PET-OMat-S (machine-learned potential) gives the Ca-Pd-Zn-Hg compound Ca4Pd4ZnHg [C2/m] a formation energy of -0.68 eV atom⁻¹.

hybrid DFT (HSE06) gives zinc indium tin arsenide (ZnIn2SnAs4) [I-42m] a calculated minimum direct band gap of 0.502 eV.

HSE06+D3(BJ) predicts that Sb2O3 [P21/c] (-3.6% biaxial strain parallel to (010)) (remark: doubtful: it relaxed to a cell whose proportions differ from the given one's by over 8%) has a calculated band-gap energy of 3.23 eV. As measured, unstrained Sb2O3 (senarmontite, Fd-3m) has a band gap of 4.2 eV.

hybrid DFT (HSE06) gives Mg3ZnSTe3 [R3m] a compression modulus of 44 GPa.

DFT (r2SCAN) predicts that the Nb-Ni-Zn compound NbNi2Zn [P4/mmm] has a DOS near EF (about ±0.2 eV) of 0.548 states/eV per atom, a Fermi velocity averaged over the Fermi surface of 4.249 10⁵ m/s, an orientationally averaged unscreened plasma frequency of 5.386 eV, a Drude plasma frequency for light polarized in the basal plane of 5.693 eV, an intraband plasma frequency ωp (E ∥ c) of 4.710 eV and a mean ρ0 × λ over crystal directions of 9.350 10⁻¹⁶ Ω m².

evGW0@PBEsol predicts that lithium zinc indium oxide (LiZn2InO4) [I-42m] has a calculated minimum direct band gap of 2.803 eV.

r2SCAN+D3(BJ) predicts that 2H-WSe2 [P63/mmc] (+0.75% biaxial strain parallel to (0001)) (remark: without LO-TO splitting) has a highest Γ-point phonon frequency of 309 cm^-1. As measured, unstrained WSe2 (P63/mmc) has a highest zone-centre phonon of 310 cm⁻¹ (resonant Raman scattering).

MACE-MPA-0 (machine-learned potential) predicts that NaZnIrH6 [F-43m] has an atomic volume of 8.5 Å^3/atom.

DFT (r2SCAN) predicts that Pt2P3N [P21] has an average N nearest-neighbor distance of 1.690 Å.

DFT (PBEsol) predicts that the Zr-V-Ta compound Zr2VTa [R-3m] (remark: not the ground state) has a C33 of 165.4 GPa, a C44 of 23.28 GPa, a maximum phonon frequency at Γ (simulation cell) of 189.7 cm^-1, a largest on-site spin moment of 1.626 Bohr magnetons, a ν (Hill average) of 0.407 and a polycrystalline longitudinal sound velocity of 4.126 km/s.

rVV10 predicts that Te4As3PI4 [P3m1] (uniaxially strained by +1.6% along [1-100]) has an atomic volume of 32.6 Å^3/atom.

HISS gives Zn6S2Te3Se [P1] a calculated band-gap energy of 2.63 eV.